Computed values

When AgY₂NaSe₄ (space group P2/m) ([010] axis strained uniaxially by -3%) is calculated with r2SCAN+rVV10, the calculated Eg (direct) is 2.144 eV.
When CV₂ (space group P3̄m1) is calculated with r2SCAN+SOC, the volume per atom is 10.8 Å^3/atom. Experiment gives CV2 (Pbcn) a volume of 10.99 Å³/atom (diffraction).
We ran DFT (r2SCAN) on SnCdCu₂S₂Se₂ (space group C2) and found that its average distance from Se to its 4 nearest neighbors is 2.530 Å.
When PVO₄ (space group I4₁/amd) is calculated with DFT (r2SCAN), the volume per atom is 9.8 Å^3/atom. In experiments on PVO4 (Cmcm), the volume is 10.65 Å³/atom (diffraction).
When AlSc₃C (space group P6₃/mmc) (at the lattice parameters of Sc₃AlO) is calculated with DFT (LDA), the D(E) averaged from about 0.2 eV below to about 0.2 eV above EF is 0.382 states/eV per atom.
When Ag₃PO₄ (silver phosphate) (space group P3̄m1) ([112̄0] axis strained uniaxially by +1%) is calculated with mTASK, the calculated bandgap energy is 1.22 eV.
We ran WC on GaCuTa₄ (space group I422) and found that its D(E) averaged from about 0.2 eV below to about 0.2 eV above EF is 0.676 states/eV per atom.
When K (potassium) (space group Im3̄m) (under biaxial strain of +2% in the (001) plane) is calculated with DFT-PBEsol, the D(E) averaged from about 0.2 eV below to about 0.2 eV above EF is 0.744 states/eV per atom, the mean carrier speed at the Fermi energy is 8.273 10⁵ m/s, the intraband plasma frequency ωp (isotropic average) is 4.214 eV, the basal-plane Drude plasma energy ħω_p is 4.215 eV, the intraband plasma frequency ωp (E ∥ c) is 4.212 eV and the directionally averaged resistivity–mean free path product is 21.90 10⁻¹⁶ Ω m². In the lab, unstrained K (Im-3m) shows a plasma energy of 3.9 eV. In the lab, unstrained K (bcc, Im-3m) shows a plasma energy of 3.72 eV (optical).
We ran hybrid DFT (HSE06) on MgCaSe₂ (space group Cmcm) and found that its calculated bandgap energy is 3.11 eV.
When MnLaSbO₆ (space group P312) (under biaxial strain of -1% in the (101̄0) plane) is calculated with DFT (LDA), the net magnetic moment μ is 0.33 Bohr magnetons per atom.
We ran DFT (r2SCAN) on tetragonal platinum(II) sulfide and found that its frequency of the lowest Γ-point optical mode (negative values denote imaginary frequencies) is 108.0 cm⁻¹.
We ran DFT-PBEsol on ordered HgS₀.₆Se₀.₂Te₀.₂ (space group R3m) and found that its stiffness matrix element C44 is 11.69 GPa, its VRH Poisson's ratio is 0.378, its longitudinal sound speed in the polycrystalline material is 3.026 km s⁻¹, its transverse wave speed cT in a polycrystalline solid is 1.342 km s⁻¹ and its Debye temperature (elastic) is 149.0 K.